DFT results

According to r2SCAN, Cu2NiAl [P4mm, #99] has a computed band gap Eg of 0.0 eV.
When WO3 (P21/c) is measured, the volume is 13.24 Å³/atom (diffraction). At the HSEsol level, WO3 [Pbcn] shows an average volume per atom of 13 Å³ per atom.
According to r2SCAN, TiWSbAs3 [C2/m] has a formation energy from the elements of -0.3 eV per atom.
At the r2SCAN level, La2MgNi2 [P4/mbm, #127] shows a K0 of 57 GPa.
At the HSE06+D3 level, SiAsS [P2221, #17] shows a computed band gap Eg of 2.8 eV.
Experiment gives AlP (F-43m) a cohesive energy of 4.26 eV per atom (bulk 3D crystal). Experiment gives AlP (zincblende, F-43m) a density of 2.424 g/cm³ (calculated from crystal structure). According to r2SCAN, AlP [P63] has a calculated density of 2.26 g/cm³, an energy relative to competing phases of 68 meV per atom and a cohesive energy (E_coh) of 4.18 eV per atom.
According to r2SCAN, a neutral N vacancy in PdTi39N40 [I4/m] (N-rich) has an E_form of 0.5 eV.
At the r2SCAN level, a (023) slab of Ta3N5 (tantalum(V) nitride) [Cmcm, #63] shows a γ_surf of 1.3 J/m^2.
At the r2SCAN+rVV10 level, Cs4MgAl6F24 [R-3m, #166] shows a computed band gap Eg of 7.6 eV.
According to r2SCAN, YAl4 [Imma, #74] has a shear modulus G of 58 GPa and a Young's modulus of 140 GPa.
According to r2SCAN+rVV10, Li3Sb(OH)6Cl2 [P63mc] has a calculated density of 2.85 g/cm³, an energy relative to competing phases of 38 meV per atom and a cohesive energy (E_coh) of 3.81 eV per atom.
According to r2SCAN+rVV10, Cs2Ba25Ti2O28 [P4mm] has a total magnetic moment per atom of 0.0 Bohr magnetons per atom.
At the r2SCAN level, Cs2HfO3 [Cmcm] shows a static dielectric constant for point-charge screening of 11.8.
At the r2SCAN level, PtGaSn [F-43m, #216] shows a calculated density of 10.62 g/cm³, an energy relative to competing phases of -6 meV per atom, a cohesive energy (E_coh) of 4.47 eV per atom and a N(EF) of 0.30 per eV per atom.
At the r2SCAN level, the (110) CaCu7O12 surface [Im-3, #204] shows a γ_surf of 1.1 J/m^2.
At the r2SCAN level, LiCu4Sb [F-43m] shows a formation energy from the elements of -0.1 eV per atom.
At the r2SCAN level, Sr3GeO4(O2) [Pbcn] shows a self-trapping energy EST of a hole of 1.17 eV and a depth of the in-gap state of the self-trapped hole of 2.45 eV.
At the r2SCAN level, the (021) Na11AgBiNb3O16 surface [Cm, #8] shows a γ_surf of 0.5 J/m^2.
According to r2SCAN, Cu7Ta2Nb3VO18 [C2/m] (remark: the magnetic order is undecided) has a total magnetic moment per atom of 0.0 Bohr magnetons per atom.
According to r2SCAN, Pt2MnAl [I4/mmm, #139] has a shear modulus G of 79 GPa and a Young's modulus of 208 GPa.
At the r2SCAN level, CaGeI4 [Cmmm, #65] shows a computed band gap Eg of 2.5 eV.
According to r2SCAN+rVV10, Cd27Te23Se4 [F-43m, #216] has a computed band gap Eg of 0.5 eV.
According to r2SCAN, SrAu5 [P6/mmm, #191] has a total magnetic moment per atom of 0.0 Bohr magnetons per atom.
According to r2SCAN, W2As3 [C2/m, #12] has an average volume per atom of 17 Å³ per atom.